Computed values

compound & space group & system & lab value & theory & remark & mean atomic volume [A^3/atom] \\
\hline
zinc-blende silicon carbide & - & under 6 GPa & SiC (F-43m) at ambient pressure: volume 10.35 Å³/atom (diffraction) & DFT-PBEsol & - & 10.2 \\
bcc tantalum & - & - & volume 18.06 Å³/atom (diffraction) & DFT-PBE & - & 18.3 \\
V4SrNa2O12 & #125 & -1.5% uniaxial strain parallel to [110] & unstrained V4SrNa2O12 (P4/nbm): volume 14.77 Å³/atom (diffraction) & DFT-PBEsol & - & 14.6 \\
LaYO3 & P3m1 & - & - & DFT-PBEsol & - & 14.6 \\
SiSn & P-6m2 & - & - & PET-OMAD-S (machine-learned potential) & - & 26.9 \\
Fe3LaBa2O7 & #69 & - & - & PBE+U & - & 14.9 \\
CsGeI2Br & #47 & under 0.5 GPa & - & PW91 & - & 39.4 \\
NiCo3 & #10 & +0.5% uniaxial strain parallel to [001] & - & EAM (force field) & - & 11.2 \\
tungsten triselenide & #127 & biaxially strained by +0.75% in the (001) plane & - & GFN1-xTB (tight binding) & doubtful: it relaxed to a cell whose proportions differ from the given one's by over 8% & 33.3 \\
MoNbO4 & #65 & under 2 GPa & - & RPBE & - & 11.7 \\
zirconium silicon sulfide & #129 & - & volume 16.86 Å³/atom (diffraction) & PET-MAD-S 1.6 (machine-learned potential) & - & 17.1 \\
Mo2W2GeSi7 & #99 & biaxially strained by -1.2% in the (001) plane & - & DFT-PBE & - & 13.6 \\
AlY2N3 & #186 & - & - & optB88-vdW & - & 15.7 \\
In4SeS3 & P-3m1 & - & - & r²SCAN+D3(BJ) & - & 27.2 \\
CsPbF3 & R3c & - & volume 21.84 Å³/atom (diffraction) & DFT-PBE & - & 23.2 \\
Cd4Hg4S7Se & Pm & -0.5% biaxial strain in the (001) plane & - & Stillinger-Weber (force field) & - & 25.2 \\
FeB-type titanium monosilicide & - & -1.5% uniaxial strain parallel to [100] & - & PET-MAD-S 1.6 (machine-learned potential) & - & 14.7 \\
Zr3GeO8 & #121 & biaxially strained by +0.8% in the (001) plane & unstrained Zr3GeO8 (I-42m): volume 10.91 Å³/atom (diffraction) & PET-OMat-S+D3(BJ) (machine-learned potential) & - & 11.2 \\
NbScC2 & #166 & biaxially strained by -2% in the (11-20) plane & - & DFT-PBEsol & - & 11.2 \\
Pb3Si3N8 & P-6 & - & - & MACE-MPA-0 (machine-learned potential) & - & 14.4 \\
Sn2Ni2K2O7 & #162 & - & - & PBE+U & - & 14.0 \\
cadmium metaphosphate & #12 & - & CdP2O6 (C2/c): volume 13.41 Å³/atom (296 K, diffraction) & DFT-PBEsol & - & 10.1 \\
lanthanum niobate & #13 & - & LaNbO4 (C2/c): volume 13.95 Å³/atom (diffraction) & DFT-PBEsol & - & 13.5 \\
Ni2SmSb2 & #129 & - & - & DFT-PBE & - & 19.8 \\